Simulation summary

crystal  symmetry  case  method  remark  result  lab value
HfNb3Ta4Ge4  Amm2  -  DFT (r2SCAN)  -  density of states within about 0.4 eV of the Fermi energy 0.452 states/eV per atom; highest phonon frequency at q = 0 for the cell used in the calculation 271.1 cm^-1  -
Cu₂CdSnTe₃S  Cm  -  r2SCAN+D3(BJ)  -  volume per atom 27.2 Å^3/atom  -
Ti5Pb  Cmmm  -  hybrid DFT (HSE06)  without LO-TO splitting  highest Γ-point phonon frequency 299 cm^-1  -
InGaAl₂N₄  I-4  +1.5% (001) biaxial strain  DFT (r2SCAN)  -  lowest zone-centre optic mode frequency (negative when imaginary) 185.0 cm^-1  -
CuAgAl₂C₂O₂Cl₈  P1  uniaxially strained by +1.5% along [010]  rVV10  -  strain-induced change in total energy 0.443 meV atom⁻¹; applied uniaxial stress (σ > 0 for tension) 0.392 GPa  -
SnB₂TiS₆  R-3  -0.5% (0001) biaxial strain  PET-OMat-S (machine-learned potential)  without LO-TO splitting  highest Γ-point phonon frequency 800 cm^-1  -
NaInZrSe3  P21/m  -  r2SCAN0  -  computed band gap 1.74 eV  -
CsCu₃SSe  P3m1  -  DFT (r2SCAN)  -  static dielectric constant κ 6.6  -
SrRu2O6  P-31m  -0.8% biaxial strain in the (10-10) plane  PET-MAD-S 1.6 (machine-learned potential)  -  lowest zone-centre optic mode frequency (negative when imaginary) 110.3 cm^-1  -
Ni₂CuAgC₈N₈  Amm2  -  PET-OMat-S+D3(BJ) (machine-learned potential)  -  highest phonon frequency at q = 0 for the cell used in the calculation 2284 cm^-1  -
Zn2GeO4  Imma  -  DFT (r2SCAN)  -  static dielectric constant κ 12.1  Zn2GeO4 (R-3): static permittivity = 7.02 (polycrystal, infrared dispersion analysis)
iron diarsenide (FeAs₂)  I4/mcm  -  DFT (LDA)  -  volume per atom 13.7 Å^3/atom  FeAs2 (Pnnm): volume = 15.24 Å³/atom (diffraction)
Ba3Sc2ZrO9  P-3m1  +1.5% biaxial strain in the (11-20) plane  DFT (LDA)  -  computed band gap 0.00 eV  -
RhCuTe₄  P2/m  uniaxially strained by +0.8% along [100]  hybrid DFT (HSE06)  -  volume per atom 25.6 Å^3/atom  -
Mn₂PdGe  P4/mmm  -  r2SCAN+SOC  -  computed band gap 0.00 eV  -
CdYAl  P6₃/mmc  -  DFT (LDA)  -  formation energy -0.46 eV/atom  -
AgAu₂TlTiS₄  P-42m  -  DFT-PBEsol  -  compression modulus 51 GPa  -
Zr4RuRh  P4/mmm  -  WC  -  density of states within about 0.4 eV of the Fermi energy 0.892 states/eV per atom  -
Cr3Si-type Nb₃Sb  -  at p = 8 GPa  DFT (LDA)  -  computed band gap 0.00 eV  Nb3Sb (Pm-3n) at ambient pressure: band gap = 0 eV (a metal, no gap)
CuNi₃  Fmmm  -  DFT (r2SCAN)  -  volume per atom 10.7 Å^3/atom  -
ZnGa₂SnN₄  Pmm2  -  PET-OMAD-S (machine-learned potential)  -  formation energy -0.29 eV/atom  -
TiCuZnSn  Pmmm  -  rSCAN  -  density of states within about 0.2 eV of the Fermi energy 0.409 states/eV per atom; Fermi-surface average of vF 4.952 10⁵ m/s  -
In₃BP₄  Pmm2  in the Ga₃BP₄ lattice  HISS+SOC  -  computed direct gap Eg,dir 1.053 eV  -
CsKLi2Sn2S4  Cm  -  r2SCAN+D3(BJ)-ATM  -  direction-averaged optical dielectric constant 4.576; static refractive index n(0) averaged over directions 2.139  -
NiAg₅  Cmmm  -0.75% (001) biaxial strain  EAM (force field)  -  lowest zone-centre optic mode frequency (negative when imaginary) 95.80 cm^-1  -
scandium monotelluride (ScTe)  P-6m2  -  rev-vdW-DF2  -  in-plane ρλ product 11.52 10⁻¹⁶ Ω m²; ρ0 × λ (∥ c) 13.85 10⁻¹⁶ Ω m²  -
NaKH2  R3m  -  DFT (LDA)  -  static dielectric constant κ 10.2  -
GaY₂BP₄  Pm  in the GaIn₂BP₄ lattice  PET-OMat-S (machine-learned potential)  -  lowest zone-centre optic mode frequency (negative when imaginary) 39.50 cm^-1  -
Cu₂SiO₄  I-42d  -0.8% (001) biaxial strain  DFT (r2SCAN)  -  density of states within about 0.4 eV of the Fermi energy 0.361 states/eV per atom; electron spin polarization in an energy window around EF -83.47 %; highest spin magnetic moment among all atomic sites 0.694 Bohr magnetons; strain-induced change in total energy 0.329 meV atom⁻¹; direction-averaged in-plane stress σip (positive for tension) -0.621 GPa  -
Ca₂Fe₂OS₂F₂  I4/mmm  -  DFT (r2SCAN)  -  formation energy -2.33 eV/atom  -
Ge₅SSe₃Te  R3m  +1% (0001) biaxial strain  HSEsol  -  volume per atom 22.7 Å^3/atom  -
BaCd3O4  Cmmm  -  LDA+U  -  density of states within about 0.4 eV of the Fermi energy 0.137 states/eV per atom  -